Computed values

Experimentally, unstrained WO3 (P21/c) has a volume of 13.24 Å³/atom (diffraction).
Task: estimate the PET-OMAD-S (machine-learned potential) result for γ-tungstic oxide (uniaxial strain ∥ [100]: -2.4%).
Answer: volume 13.6 Å³ per atom

Task: estimate the r2SCAN meta-GGA result for hexagonal Ba₂Mn₂As₂O [P6₃/mmc, #194] (remark: not the ground state).
Answer: magnetization M 1.43 μB/atom

Q: What does PBE+D3(BJ) give for NbWS3Te [P3m1] (on the lattice of NbVS3Te)?
A: The mean NN distance is 2.490 Å and the W-site bond length averaged over the 3 nearest neighbours is 2.408 Å.

Task: estimate the GGA-PBE result for tetragonal Ca₄AsBiO [I4mm, #107].
Answer: lowest q = 0 optical phonon frequency ν_opt (minus sign if imaginary) 71.40 cm-1